{"compound": "TlMgYCl6 (thallium magnesium yttrium chloride)", "space_group": "P312", "method": "r2SCAN meta-GGA", "remark": "without LO-TO splitting", "highest optical phonon frequency at Γ [cm⁻¹]": 287}
{"compound": "Ti3Sn", "space_group": "Pm-3m", "system": "+1.6% biaxial strain in the (001) plane, other dimensions held", "method": "PET-OMat-S (machine-learned potential)", "remark": "without LO-TO splitting", "highest optical phonon frequency at Γ [cm⁻¹]": 229}
{"compound": "LaYInZn intermetallic", "space_group": "F-43m", "method": "r2SCAN meta-GGA", "remark": "without LO-TO splitting", "highest optical phonon frequency at Γ [cm⁻¹]": 133}
{"compound": "CaCuAs (calcium copper arsenide)", "space_group": "P6_3/mmc", "method": "DFT (PBEsol)", "remark": "without LO-TO splitting", "highest optical phonon frequency at Γ [cm⁻¹]": 244}
{"compound": "Zn4O3S", "space_group": "I-42m", "system": "under 4 GPa", "method": "DFT (PBEsol)", "remark": "without LO-TO splitting", "highest optical phonon frequency at Γ [cm⁻¹]": 514}
{"compound": "tetragonal silver thiogallate", "system": "-3% (001) biaxial strain", "method": "DFT (PBEsol)", "remark": "without LO-TO splitting", "highest optical phonon frequency at Γ [cm⁻¹]": 362, "measured": "unstrained AgGaS2 (I-42d): highest zone-centre phonon 368.3 cm⁻¹ (E(TO) mode)"}
{"compound": "GeSi8C", "space_group": "R3m", "method": "MACE-MPA-0 (machine-learned potential)", "remark": "without LO-TO splitting", "highest optical phonon frequency at Γ [cm⁻¹]": 624}
{"compound": "WCu5 intermetallic", "space_group": "Cmmm", "method": "r2SCAN meta-GGA", "remark": "without LO-TO splitting", "highest optical phonon frequency at Γ [cm⁻¹]": 234}
{"compound": "KTl2TaO4 (potassium thallium tantalum oxide)", "space_group": "Cm", "method": "SevenNet-l3i5 (machine-learned potential)", "remark": "without LO-TO splitting", "highest optical phonon frequency at Γ [cm⁻¹]": 799}
{"compound": "SrPb4 intermetallic", "space_group": "I4/mmm", "method": "DFT (PBEsol)", "remark": "without LO-TO splitting", "highest optical phonon frequency at Γ [cm⁻¹]": 105}
{"compound": "Ag4AuSn intermetallic", "space_group": "C2", "system": "under uniaxial strain of -3.6% in the [001] direction, other dimensions fixed", "method": "DFT (PBEsol)", "remark": "without LO-TO splitting", "highest optical phonon frequency at Γ [cm⁻¹]": 188}
{"compound": "MgCd2S2Se", "space_group": "I-4m2", "system": "+2.4% biaxial strain in the (001) plane", "method": "DFT (PBEsol)", "remark": "without LO-TO splitting", "highest optical phonon frequency at Γ [cm⁻¹]": 335}
{"compound": "ordered Mg0.5Cd0.5Se", "space_group": "I-42d", "method": "r2SCAN meta-GGA", "remark": "without LO-TO splitting", "highest optical phonon frequency at Γ [cm⁻¹]": 291}
{"compound": "GeSb2S4", "space_group": "R-3m", "system": "-3% biaxial strain in the (0001) plane", "method": "DFT-LDA", "remark": "without LO-TO splitting", "highest optical phonon frequency at Γ [cm⁻¹]": 308}
{"compound": "ordered Al0.5Ga0.5F3", "space_group": "R-3", "method": "HSE06 hybrid DFT", "remark": "without LO-TO splitting", "highest optical phonon frequency at Γ [cm⁻¹]": 694}
{"compound": "NbNi2 intermetallic", "space_group": "P6/mmm", "method": "r2SCAN meta-GGA", "remark": "without LO-TO splitting", "highest optical phonon frequency at Γ [cm⁻¹]": 272}